cristobalite-type germanium dioxide (#92), -2.4% equibiaxial strain in (001) by DFT (PBE) → lattice constant a 4.956 Å, lattice constant c 7.406 Å, density 3.820 g/cm³, mean distance to the nearest neighbour 1.781 Å, shortest distance from Ge to its first shell of neighbours 1.781 Å, longest distance from Ge to its first shell of neighbours 1.783 Å; vs measured: unstrained GeO2 (α): density 6.239 g/cm³; unstrained GeO2 (α-cristobalite type, P41212): a = 4.99, c = 7.06 Å
orthorhombic NaSi2N3 (#36), shear strain of +3.38% between the [100] and [001] directions by HSE06@PBE → computed band gap 5.71 eV
HfV4N5 (Immm) by DFT (PBEsol) → formation energy -1.31 eV/atom
tetragonal FeCu3Co4Mn4Ni4 (#107) by DFT (PBE) → lattice constant a 5.766 Å, lattice constant c 11.13 Å, density 8.410 g/cm³, mean distance to the nearest neighbour 2.446 Å, shortest distance from Co to its first shell of neighbours 2.417 Å, longest distance from Co to its first shell of neighbours 2.931 Å
monoclinic PdNiSi2 (#11) by DFT (PBE) → density of states within about 0.2 eV of the Fermi level 0.354 states/eV per atom
rhombohedral TaNbVC2 (#160) by DFT (LDA) (remark: doubtful: it includes the strain energy of another functional's geometry) → formation energy -0.57 eV/atom
tetragonal BaAg2As2 (#139), pressurized to 20 GPa by DFT (PBEsol) → volume 18.7 Å³/atom
rhombohedral BiScO3 (bismuth scandate) (#161), -1% equibiaxial strain in (0001) by DFT (PBE) → volume 13.9 Å³/atom; vs measured: unstrained BiScO3 (C2): volume 13.73 Å³/atom (diffraction)
CsInO2 (P63/mmc), at 4 GPa by DFT (PBEsol) → mean electron effective mass 0.29 m_e
orthorhombic InAlAsSb (#25), +1.5% equibiaxial strain in (100) by DFT (PBE) → lattice constant a 4.313 Å, lattice constant b 4.467 Å, lattice constant c 6.285 Å, density 4.641 g/cm³, mean distance to the nearest neighbour 2.634 Å, shortest distance from Sb to its first shell of neighbours 2.708 Å
NaCoTi3O8 (Cm) by PBE+U → net magnetic moment 0.00 μB/atom
Pd2Ge (P63/mmc) by DFT (PBE) → volume 15.5 Å³/atom
orthorhombic ordered Ta0.5Nb0.5N (#25), +1% equibiaxial strain in (001) by DFT (PBE) (remark: doubtful) → density of states within about 0.2 eV of the Fermi level 0.053 states/eV per atom
hexagonal TaMo2CrN4 (#187) by DFT (r2SCAN) (remark: doubtful: it includes the strain energy of another functional's geometry) → formation energy -0.65 eV/atom
orthorhombic ordered Sn2.5Ge0.5C2 (#44) by DFT (LDA) → computed band gap 0.00 eV
triclinic Zr2N2O (#1), ε = -4.5% along [001], all other strain components zero by CHGNet 0.3.0 (machine-learned potential) → energy relative to the unstrained cell 15.05 meV/atom, uniaxial stress, positive in tension -8.473 GPa